PET-MAD-S 1.6 (machine-learned potential) gives Mg3Zn4Cd2Se9 (space group Cm) a formation energy per atom of -1.04 eV atom⁻¹.
HSE06 predicts that a neutral S vacancy (site 3 of 3) in Pb7S5Se2 (space group R-3m) (42-atom supercell) has a calculated largest gap near E_F of 0.526 eV and a calculated ε(lowest unoccupied) − ε(highest occupied) of 0.526 eV.
r²SCAN gives MnCo6P4 (space group P-6m2) an a-axis lattice constant of 6.482 Å and a cell length c of 3.320 Å.
PBEsol gives a neutral Y-on-Sc antisite in YScZn6 (space group P4/mmm) (32-atom supercell) an average DOS within approximately ±0.4 eV of the Fermi level of 0.291 states/eV per atom.
r²SCAN gives Sc5RuAl4 (space group P4/mmm) a formation energy per atom of -0.56 eV atom⁻¹.
LDA gives a neutral Si-on-Mg antisite in MgNiSi (space group I4/mmm) (30-atom supercell, referenced to the pure elements) (remark: doubtful: it includes the strain energy of another functional's geometry) a formation energy of 0.59 eV.
r²SCAN predicts that Hf replacing Ti in ScTi2Al4 (space group I4/mmm) (1/8 substitution) has an a-axis lattice constant of 6.754 Å, a cell length c of 5.425 Å, a mean distance between the dopant and its 10 nearest neighbours of 2.820 Å and a relative variation of the volume per atom of 1.379 %.
LDA predicts that the (100) surface of BaPdCuSb2 (space group P4/nmm) (9.3 Å film) has an electron work function of 4.02 eV.
HSE06 gives Ca5Si2Bi (space group Fmmm) an average DOS within approximately ±0.4 eV of the Fermi level of 0.247 states/eV per atom.
PBEsol+DMFT predicts that Co5Pt2Pd (space group I4/mmm) has a max. long-lived d moment (PM state) of 1.587 μB and a largest equal-time local magnetic moment of any d shell of 1.909 μB.
LDA predicts that a neutral F vacancy in SrRhF6 (space group R-3m) (24-atom supercell) has an average DOS within approximately ±0.4 eV of the Fermi level of 0.707 states/eV per atom, a spin polarization near E_F of -30.23 %, a total spin magnetic moment of the cell of 1.805 μB and a highest spin moment of any atom of 0.526 μB.
r2SCAN+rVV10 gives a neutral Ge vacancy (site 2 of 3) in Ca2Pt3NiGe4 (space group P-4m2) (30-atom supercell) an average DOS within approximately ±0.4 eV of the Fermi level of 0.521 states/eV per atom.
r²SCAN gives the (100) surface of BaAuSn3 (space group I4mm) (5.0 Å film) an electron work function of 4.00 eV.
r²SCAN predicts that a neutral Mo-on-W antisite in a sheet of WMoSeTe3 (36-atom supercell) (remark: doubtful) has an electron affinity of 4.03 eV.
HSE06 gives the FePt4Pd(101) surface (space group P4/mmm) (10.6 Å thin film) (remark: doubtful: it includes the strain energy of another functional's geometry) a surface energy of 1.83 J m-2.
r²SCAN gives Mn replacing Mg in MgCu2Zn4 (space group I4/mmm) (1/4 substitution) an a-axis lattice constant of 6.334 Å, a cell length c of 4.903 Å, a mean distance between the dopant and its 20 nearest neighbours of 3.093 Å and a relative variation of the volume per atom of -1.052 %.
In experiments on undoped Ba5Ta4O15 (P-3m1), the band gap is 3.98 eV (powder, UV-vis diffuse reflectance). optB88-vdW predicts that Sc replacing Ba (site 1 of 3) in hexagonal perovskite Ba5Ta4O15 (1/5 substitution) has a calculated largest gap near E_F of 3.298 eV and a calculated ε(lowest unoccupied) − ε(highest occupied) of 0.000 eV.
MACE-MPA-0 (machine-learned potential) gives Fe substituting for Co in Hf3Co2Zn3 (space group P31m) (1 in 6) an energy of substitution of 0.48 eV.
SOGGA predicts that Sn replacing In in Ni6In2N (space group Fm-3m) (1/8 substitution) has an energy of substitution of -0.21 eV.
r²SCAN gives Ir substituting for Mg in MgC2 (space group P42/mnm) (1 in 16) a total spin magnetic moment of the cell of 1 μB.
r²SCAN gives a neutral Ga-on-Au antisite (4-fold site) in Ba2Au3InGa4 (space group P-4m2) (30-atom supercell) an average DOS within approximately ±0.4 eV of the Fermi level of 0.447 states/eV per atom.
r²SCAN predicts that a slab cut parallel to the (100) plane of CaCu9Cd2 (about 8 Å thick, with silver in place of the outermost cadmium) has an average DOS within approximately ±0.2 eV of the Fermi level of 0.378 states/eV per atom.
rigid-ion Morse (force field) predicts that Ba3CaO4 (space group Pm-3m) has a Voigt–Reuss–Hill shear modulus of 32.70 GPa, an E_Hill of 83.51 GPa, a stiffness matrix element C11 of 146.5 GPa, a stiffness matrix element C12 of 20.38 GPa, a stiffness matrix element C44 of 20.38 GPa and a Voigt-Reuss-Hill Poisson ratio ν_VRH of 0.277.
optB86b-vdW predicts that Ag replacing Si in Pt2Si (space group I4/mmm) (1/8 substitution) (remark: doubtful: it includes the strain energy of another functional's geometry) has an energy of substitution of 3.09 eV.
HSE06 predicts that the In3Al2P4As(100) surface (space group C2) (9.1 Å thin film) has an electron affinity of 3.67 eV.
PBEsol predicts that the (111) surface of Fe3Ge (space group Pm-3m) (8.3 Å film) has an average DOS within approximately ±0.2 eV of the Fermi level of 0.689 states/eV per atom, a spin polarization near E_F of -48.74 % and a highest spin moment of any atom of 2.263 μB.
r²SCAN gives the Na2CdGeO4(100) surface (space group I-4) (5.1 Å thin film) a calculated smallest valence-to-conduction band gap at the same k-point of 2.427 eV.
r2SCAN+rVV10 gives Ni5AlSeS (space group Cmcm) a formation energy per atom of -0.48 eV atom⁻¹.
r²SCAN gives Ba replacing Sr in Sr2PdCuAs2 (space group P-6m2) (1/8 substitution) (remark: doubtful: the k-mesh, or the interpolation on it, may be too coarse) an average DOS within approximately ±0.4 eV of the Fermi level of 0.266 states/eV per atom.
HSE06 gives the (101) surface of La2Hf2O5Se2 (space group I4/mmm) (8.0 Å film) a calculated smallest valence-to-conduction band gap at the same k-point of 2.845 eV.
LDA gives In4Al4PAs7 (space group R3m) a calculated largest gap near E_F of 0.346 eV and a calculated ε(lowest unoccupied) − ε(highest occupied) of 0.346 eV.
PBEsol+DMFT gives WRh8 (space group I4/mmm) a max. long-lived d moment (PM state) of 0.101 μB, a largest equal-time local magnetic moment of any d shell of 1.300 μB and a quasi-particle mass in units of the bare band mass of 1.189.